DFT results

We ran r2SCAN on a random solid solution of Ti3Al0.25Si0.75C2 [#194] and found that its V/N is 12.2 Å^3/atom.

When a random solid solution of LaRh0.25V0.75O3 [#14] is calculated with r2SCAN+U, the V/N is 12.2 Å^3/atom.

When Ba2NiO4 [#139] is calculated with r2SCAN+U, the V/N is 14.8 Å^3/atom.

When WZ gallium arsenide is calculated with r2SCAN, the V/N is 22.8 Å^3/atom. In the lab, GaAs (F-43m) shows a volume of 22.59 Å³/atom (diffraction).

When CoTeS [#156] is calculated with r2SCAN+rVV10, the V/N is 18.7 Å^3/atom.

When a random solid solution of Sc0.75Nb0.25B2 [#191] is calculated with r2SCAN, the V/N is 9.7 Å^3/atom.

We ran r2SCAN+rVV10 on a random solid solution of Ga0.75In0.25Se [#187] and found that its V/N is 25.8 Å^3/atom.

We ran r2SCAN+U on CrVMoO7 [P-1] and found that its V/N is 14.0 Å^3/atom. Experimentally, CrVMoO7 (P-1) has a volume of 13.93 Å³/atom (293 K, diffraction).

We ran r2SCAN+rVV10 on Pb4O2SBr2 [#12] and found that its V/N is 25.2 Å^3/atom.

We ran r2SCAN on a random alloy of Cu2Cd0.25Mn0.75SnS4 [I-42m] and found that its V/N is 20.5 Å^3/atom.

When NiAs-type CrTe [P63/mmc] is calculated with r2SCAN, the V/N is 23.8 Å^3/atom. In the lab, CrTe (P63/mmc) shows a volume of 21.31 Å³/atom (diffraction).

We ran r2SCAN+rVV10 on a random solid solution of Cr0.267Ge0.733Te [#160] and found that its V/N is 25.4 Å^3/atom.

We ran r2SCAN on a random alloy of Sr2Cu0.25Pd0.75O3 [Immm] and found that its V/N is 14.9 Å^3/atom.

When iron oxybromide [#59] is calculated with r2SCAN+U+rVV10, the V/N is 18.0 Å^3/atom.

When a random solid solution of W0.75Mo0.25O3 [#14] is calculated with r2SCAN, the V/N is 13.4 Å^3/atom.

We ran r2SCAN on a random alloy of Fe0.467Co0.533Ti2S4 [C2/m] (remark: One of its two starts of the spins gave no result, and may have been far lower, so its energies are only upper limits) and found that its V/N is 16.6 Å^3/atom.

When diiron arsenide [#129] is calculated with r2SCAN, the V/N is 14.0 Å^3/atom. Experiment gives it a volume of 13.10 Å³/atom (diffraction).

We ran r2SCAN+rVV10 on a random solid solution of CuGaTeSe [#122] and found that its V/N is 24.1 Å^3/atom.

We ran r2SCAN on Bi2Cu5B4O14 [#2] and found that its V/N is 11.9 Å^3/atom.

When pyrochlore gadolinium stannate is calculated with r2SCAN, the V/N is 13.1 Å^3/atom.

When Ca4Ni3C5 [#12] is calculated with r2SCAN, the V/N is 15.5 Å^3/atom.

We ran r2SCAN on a random solid solution of V1.25Mn3.75SiB2 [#140] and found that its V/N is 10.4 Å^3/atom.

We ran r2SCAN+rVV10 on BaSrCuSi [R3m] and found that its V/N is 33.3 Å^3/atom.

We ran r2SCAN+rVV10 on Ba4PtP [#10] and found that its V/N is 47.5 Å^3/atom.

We ran r2SCAN+rVV10 on NiZrSnS3 [#11] and found that its V/N is 20.2 Å^3/atom.

When Ba2Ge2Te5 [#33] is calculated with r2SCAN+rVV10, the V/N is 34.3 Å^3/atom.

When a random solid solution of Cu0.75Ni0.25WO4 [#13] is calculated with r2SCAN+U (remark: The cell didn't keep the structure that is given, since it was strained by 5%, so its values are those of a distorted form), the V/N is 10.9 Å^3/atom.

When pyrite-type rhodium disulfide is calculated with r2SCAN, the V/N is 15.8 Å^3/atom. Measurements on it find a volume of 14.40 Å³/atom (diffraction).

We ran r2SCAN on Ag3B5O9 [P212121] and found that its V/N is 10.3 Å^3/atom. In the lab, it shows a volume of 10.33 Å³/atom (293 K, diffraction).

We ran r2SCAN on a random solid solution of LaPd0.75Sc0.25O3 [#62] and found that its V/N is 13.1 Å^3/atom.

When BaNd2Mn2O7 [#139] is calculated with r2SCAN+U, the V/N is 13.1 Å^3/atom.

We ran r2SCAN on a random solid solution of Ti0.119Ge0.881O2 [#136] and found that its V/N is 9.4 Å^3/atom.